DFT results

compound & symmetry & system & method & remark & result & measured \\
\hline
alpha-LiMgP & - & -0.5% uniaxial strain along [110] & HSE06@PBE & - & calculated minimum vertical band gap 3.349 eV & - \\
KBiO$_{2}$ & No. 166 & - & PBE+D4 & - & hole eff. mass (directional harmonic avg.) 2.489 m_0; G$_{Hill}$ 39.16 GPa; E$_{Hill}$ 99.16 GPa; elastic stiffness coefficient c$_{11}$ 139.4 GPa; elastic stiffness coefficient c$_{12}$ 47.53 GPa & - \\
Se3As2S11 & P-1 & +1.6% uniaxial strain along [001], other dimensions held & PBE+D3(BJ) & - & calculated minimum vertical band gap 0.922 eV & - \\
KW$_{3}$O$_{9}$ & No. 183 & - & DFT (PBE) & - & density of states within about 0.4 eV of the Fermi energy 0.130 states/eV per atom & - \\
GaRu$_{2}$Al & No. 225 & - & DFT (r2SCAN) & - & density of states within about 0.2 eV of the Fermi energy 0.794 states/eV per atom; average electron speed at the Fermi level 5.228 10⁵ m/s; G$_{Hill}$ 112.8 GPa; E$_{Hill}$ 290.0 GPa; elastic stiffness coefficient c$_{11}$ 341.0 GPa; elastic stiffness coefficient c$_{12}$ 166.8 GPa & - \\
BaPbHf$_{2}$O$_{6}$ & No. 38 & - & DFT (PBEsol) & - & lowest Γ-point phonon frequency excluding acoustic modes (imaginary reported as negative) -28.56 cm^-1; orientationally averaged electronic relative permittivity ε$_{r}$,∞ 5.346; n$_{∞}$ (orientational average) 2.312 & - \\
face-centered cubic ruthenium & - & - & DFT (PBEsol) & - & bulk modulus 348 GPa & Ru (hcp, P63/mmc): bulk modulus = 320.8 GPa \\
Mn$_{4}$ZnO$_{8}$ & No. 12 & +0.8% biaxial strain in the (001) plane & DFT (PBE) & - & cell parameter a 10.08 angstrom; b-axis lattice constant 5.902 angstrom; c lattice constant 6.033 angstrom; crystal density 4.602 g cm⁻³; mean nearest-neighbour distance 1.949 angstrom; min. O–1NN distance 1.915 angstrom & - \\
Zr$_{4}$Cu$_{4}$HgGe & No. 65 & +0.5% biaxial strain in the (010) plane & SevenNet-0 (machine-learned potential) & - & strain-induced change in total energy 0.397 meV per atom; mean in-plane stress σ$_{∥}$ (positive = tensile) 0.729 GPa & - \\
RbAsTe2 & P4/mbm & - & DFT (r2SCAN) & - & crystal density 4.800 g cm⁻³; mean nearest-neighbour distance 3.014 angstrom; cell parameter a 8.629 angstrom; c lattice constant 3.862 angstrom; mean distance between the rubidium site and the 14 closest atoms 3.937 angstrom & - \\
HgZnTe2 & R3m & +1% biaxial strain in the (11-20) plane & DFT (PBEsol) & - & strain-induced change in total energy 1.428 meV per atom; mean in-plane stress σ$_{∥}$ (positive = tensile) 0.778 GPa & - \\
HfTi3N4 & C2/m & +4.5% biaxial strain in the (001) plane & GFN1-xTB (tight binding) & - & strain-induced change in total energy 42.63 meV per atom; mean in-plane stress σ$_{∥}$ (positive = tensile) 14.31 GPa & - \\
Y$_{2}$ScInN$_{4}$ & No. 66 & - & DFT (r2SCAN) & - & enthalpy of formation -1.51 eV per atom & - \\
cubic Ag2O & Pn-3m & - & SevenNet-l3i5 (machine-learned potential) & - & elastic stiffness coefficient c$_{11}$ 70.73 GPa; elastic stiffness coefficient c$_{12}$ 72.64 GPa; elastic stiffness coefficient c$_{44}$ 1.12 GPa & - \\
roquesite (copper indium sulfide) & - & -2% biaxial strain in the (100) plane & PET-OMat-S (machine-learned potential) & - & volume per atom 21.4 A^3/atom & unstrained CuInS2 (I-42d): volume = 21.20 Å³/atom (diffraction) \\
nickel chromate & No. 62 & - & DFT (PBEsol) & - & enthalpy of formation -1.41 eV per atom & - \\
WMo3SSe7 & - & sheet, +2% biaxial strain in its plane & LAK & doubtful & EA 4.41 eV & - \\
NbMoS3Se & P3m1 & - & PBE+D3(BJ) & - & density of states within about 0.2 eV of the Fermi energy 0.453 states/eV per atom & - \\
YZnGaO$_{4}$ & No. 160 & -0.8% biaxial strain in the (10-10) plane & BLYP & doubtful & hole eff. mass (directional harmonic avg.) 1.691 m_0 & - \\
Gd$_{2}$Pd$_{2}$In & No. 127 & - & PBE+U & - & enthalpy of formation -0.81 eV per atom & - \\
Ti$_{12}$In$_{2}$TlSn & No. 187 & +2.25% uniaxial strain along [0001], other dimensions held & PW91 & doubtful: it includes the strain energy of another functional's geometry & strain-induced change in total energy -5.346 meV per atom & - \\
GeSnS4 & - & sheet & PBE+D3(BJ) & - & EA 5.78 eV & - \\
Mg$_{2}$CdZn$_{3}$O$_{6}$ & No. 156 & -1.2% biaxial strain in the (11-20) plane & HSE03 & - & calculated E$_{gap}$ 2.84 eV & - \\
lead metastannate & No. 38 & - & DFT (PBEsol) & - & volume per atom 13.8 A^3/atom & PbSnO3 (Fd-3m): volume = 15.39 Å³/atom (diffraction) \\